Simulation summary

W₂VMo in Fm-3m, using the Nb₂VMo cell parameters; BEEF-vdW; computed band gap 0.00 eV
W₂AlNi in Pmm2, using the W₂IrNi cell parameters; HISS; computed band gap 0.00 eV
orthorhombic copper metagermanate in Pmma, under biaxial strain of +1% in the (001) plane, other dimensions fixed; HSE06+D3(BJ) (remark: not the ground state); computed band gap 3.39 eV; vs experiment: unstrained CuGeO3 (orthorhombic chain germanate, Pmma): band gap 3.5 eV (optical absorption)
Pt₂Te in P6₃/mmc; HSE06; computed band gap 0.00 eV
RbAgSe in P6₃/mmc; HSE06; computed band gap 1.04 eV
Sc₄PAsBi₂ in P2/m, 1 GPa; HSEsol+SOC; computed band gap 0.00 eV
Mo₂CuAl₅ in P4/mmm; HSE06; computed band gap 0.00 eV
CuGa₃As₂Se₂ in P-4m2; HSE06; computed band gap 0.93 eV
AsP in P-3m1, 6 GPa; HSE06+D3(BJ); computed band gap 0.00 eV; vs experiment: P0.5As0.5 (alloy, Cmce) at ambient pressure: band gap 0.26 eV (absorption edge from polarised infrared reflection)
Ca6Mg3AgAu2 in Cmmm; AM05; computed band gap 0.00 eV
In₃Te₄ in R-3m, biaxial ε_∥ = +0.5%, (0001) plane; HISS; computed band gap 0.00 eV
Pb₄SiGe₃ in P3m1, under biaxial strain of -2.25% in the (10-10) plane, other dimensions fixed; r2SCAN+SOC; computed band gap 0.00 eV
Sn₅C₃ in I-42m; HSE06; computed band gap 0.00 eV
CaScB₄ in P6/mmm; HSEsol+SOC; computed band gap 0.00 eV
3R-silver aluminium oxide, uniaxial strain ε = -1.5% along [1-100]; PBEsol; computed band gap 1.46 eV; vs experiment: unstrained AgAlO2 (R-3m): optical gap 3.6 eV (powder, diffuse reflectance)
MgCdSTe in Pmm2, biaxial ε_∥ = -3%, (001) plane; revPBE0; computed band gap 2.47 eV